Computed values

1. Si6C5Ge [Pmm2], neutral C vacancy (site 1 of 3), 48-atom cell: DFT (r2SCAN) average nearest-neighbor outward relaxation at the defect site -0.077 angstrom, largest displacement magnitude among host-lattice atoms 0.374 angstrom
2. PdInSn [P3m1], (11-20) surface, 8.6 Å film: revPBE (remark: doubtful: it includes the strain energy of another functional's geometry) γ_surf 0.52 J m⁻²
3. orthorhombic GeSe, 2D sheet, 1 layer: rSCAN ionization potential 4.66 eV; vs observed: GeSe (orthorhombic layered, Pnma): ionisation energy = 5.48 eV (XPS)
4. B6P5N [P31m]: PET-MAD-S 1.6 (machine-learned potential) elastic tensor component C44 149.4 GPa, Γ-point frequency of the computational cell's topmost phonon branch 866.9 cm⁻¹, ν (Hill average) 0.142, estimated Vickers hardness (empirical correlation) 26.34 GPa, polycrystalline longitudinal sound velocity 11.72 km s⁻¹, S-wave velocity of the polycrystalline material 7.570 km s⁻¹
5. FeSb2 [Pnnm], (0 1 0)-oriented surface, 9.6 Å film: DFT-PBEsol (remark: doubtful) work function 4.67 eV
6. rock salt ZrN [Fm-3m], (0 0 1)-oriented surface, 6.8 Å film: WC (remark: doubtful: it includes the strain energy of another functional's geometry) γ_surf 1.67 J m⁻²
7. ScGaAlN3 [P3m1], neutral Ga vacancy, 24-atom cell, from the pure elements: PET-OMat-S (machine-learned potential) E_form 5.14 eV
8. Ga3Al2PAs4 [Cm]: DFT-PBE average bond length from As to its 4 closest atoms 2.480 angstrom
9. AlBP2 [P-4m2]: DFT (r2SCAN) (remark: doubtful: it includes the strain energy of another functional's geometry) ΔE_mix vs. F-43m AlP and F-43m BP 276.8 meV atom⁻¹
10. Mg4ZnO5 [I4/m], Li substituting for Zn, 1 in 4: DFT (r2SCAN) total spin magnetic moment of the cell 0.996 μB, largest atomic spin magnetic moment 0.143 μB
11. InAlBN3 [Cm], neutral B-on-Al antisite (site 2 of 2), 36-atom cell, from the pure elements: DFT-PBEsol E_form 1.23 eV
12. Co2NiSi6 [Immm], (0 0 1)-oriented surface, 16.8 Å film: DFT (LDA) γ_surf 2.05 J m⁻²
13. BaPbHfSnO6 [I-4]: optB86b-vdW (remark: doubtful) hole effective mass m_h* harmonically averaged over directions 2.215 m_e
14. ScYN2 [P4/mmm], (1 1 0)-oriented surface, 7.0 Å film: DFT-PBE (remark: doubtful: the gap is so narrow that the bands may be crossed or inverted) calculated minimum direct band gap 0.112 eV
15. CdAl4 [R-3m], (10-11) surface, 10.0 Å film: DFT-PBEsol DOS within ~0.2 eV of E_F 0.449 states/eV per atom
16. Sb3GaSeS3Te2 [Cm], 2D sheet, 2 layers: rev-vdW-DF2 (remark: doubtful) E_vac − E_CBM 5.78 eV
17. Cd2Hg3ZnTe6 [P3m1], neutral Hg vacancy (site 3 of 3), 36-atom cell: DFT (LDA) calculated energy gap between occupied and unoccupied states 0.000 eV
18. InAlAs2 [Ima2]: hybrid DFT (HSE06) calculated largest gap near E_F 1.230 eV, calculated energy gap between occupied and unoccupied states 1.230 eV
19. MoSSe [P-6m2], P at the Se position, 1 in 8: DFT (r2SCAN) (remark: doubtful: it includes the strain energy of another functional's geometry) energy of substitution 1.42 eV
20. Sc3In3AlN7 [Cm], neutral N vacancy (next to 2 Al, 3 In and 1 Sc), 28-atom cell: DFT-PBEsol average nearest-neighbor outward relaxation at the defect site 0.032 angstrom, largest displacement magnitude among host-lattice atoms 0.167 angstrom
21. PtSn4 [Ccce], (1 1 0)-oriented surface, 5.6 Å film: DFT-PBEsol work function 4.41 eV; vs observed: PtSn4 (orthorhombic PtSn4, Ccce): work function = 4.7 eV (film, (010) face, photoemission secondary electron cut-off)
22. GeSi2N4 [R3m], neutral Ge-on-Si antisite (6-fold site), 28-atom cell, from the pure elements: PET-OMat-S (machine-learned potential) E_form 2.75 eV
23. PbMnI4 [R-3m], Cl at the I position (next to 3 Mn), 1 in 16: MACE-MPA-0+D3(BJ) (machine-learned potential) energy of substitution -0.54 eV
24. In4GaAs2Sb3 [Cm], Al substituting for In (site 3 of 4), 1 in 12: AM05 (remark: doubtful: it includes the strain energy of another functional's geometry) energy of substitution -0.08 eV
25. NaZnSb [P4/nmm], (1 0 0)-oriented surface, 8.8 Å film: DFT-PBEsol ionization potential 3.39 eV
26. alpha-WO3 [P4/ncc]: DFT-PBEsol calculated minimum direct band gap 0.995 eV; vs observed: WO3 (P21/c): smallest direct gap = 3.5 eV (direct optical gap, photoelectrochemical)
27. PdSe2 [Pa-3], (001) surface, 12.5 Å film: optB86b-vdW calculated band gap 0.00 eV; vs observed: bulk PdSe2 (distorted pyrite-type orthorhombic, Pbca): band gap = 0.4 eV
28. Ti2TaNbRu4 [P4/mmm], neutral Ti-on-Nb antisite, 32-atom cell, from the pure elements: DFT (r2SCAN) (remark: doubtful: it includes the strain energy of another functional's geometry) E_form -1.44 eV
29. 2H-SiGe, (11-20)-oriented surface, 11.9 Å film, hydrogen-capped: DFT-PBEsol calculated band gap 1.08 eV; vs observed: Si0.5Ge0.5 (alloy, amorphous): optical gap = 1.45 eV (film, hydrogenated a-Si,Ge:H, about 50 at.% Ge, glow discharge, Tauc plot)
30. HfZrO4 [I41/a], (1 1 0)-oriented surface, 7.1 Å film: vdW-DF-C09 (remark: doubtful: it includes the strain energy of another functional's geometry) γ_surf 1.49 J m⁻²
31. KSn2AsBr2 [P-6m2], (11-20) surface, 6.3 Å film: DFT-PBEsol mean NN distance 2.927 angstrom, distance between the top and bottom atomic planes of the slab 4.725 angstrom, minimum distance between any two atoms 2.682 angstrom
32. CdI2-type SnSe2: MS2 hole effective mass m_h* harmonically averaged over directions 0.977 m_e